Calculated properties

monoclinic BiAs₃Se₆ in No. 11, (001) in-plane biaxial strain of +1.5% by HSE → theoretical energy gap 0.95 eV
trigonal TlNiAlF₆ in No. 149, (0001) in-plane biaxial strain of +3.6% by RS-DDH (remark: doubtful: the k-points may have missed a band edge, or a crossing of bands) → theoretical energy gap 8.02 eV
orthorhombic MoCo₇ in No. 47, in the FeCo₇ lattice by GGA-PBEsol → theoretical energy gap 0.00 eV
Ti2Se3Te in P3m1 by LAK (remark: doubtful: the gap is so narrow that the bands may be crossed or inverted) → theoretical energy gap 0.03 eV
hexagonal HoFe₃B₂ in No. 191 by PBEsol+SOC → theoretical energy gap 0.00 eV
trigonal Ga₃Al₃N₄As₂ in No. 156, in the Ga₃Al₃N₄P₂ lattice by r²SCAN → theoretical energy gap 0.00 eV
monoclinic Zr₂Ag₂ZnF₁₄ in No. 12 by B1WC → theoretical energy gap 1.16 eV
Sb2Se2Te in R-3m by vdW-DF-cx → theoretical energy gap 0.50 eV
Al7P6Sb in Cm by HSE → theoretical energy gap 1.21 eV
ZrTi5Ga2O2 in Amm2 by LAK → theoretical energy gap 0.00 eV
YRh2Al2 in I4/mmm by GGA-PBEsol → theoretical energy gap 0.00 eV
monoclinic FeCo₄Ni₂Pd in No. 6 by AM05 → theoretical energy gap 0.00 eV
monoclinic SiSe₂ in No. 15 by HSE → theoretical energy gap 1.66 eV [experiment: SiSe2 (phase not stated): band gap 2.4 eV]
As2Ga2S3Te3 in R3m, +1% biaxial strain in the (0001) plane by LDA → theoretical energy gap 0.00 eV
tetragonal Al₄Ni₃Ag in No. 115 by r²SCAN → theoretical energy gap 0.00 eV
cubic Sr₂CrNbO₆ in No. 225, spin-restricted by rSCAN → theoretical energy gap 0.00 eV [experiment: Sr2CrNbO6 (Fm-3m): band gap 2.36 eV (diffuse reflectance)]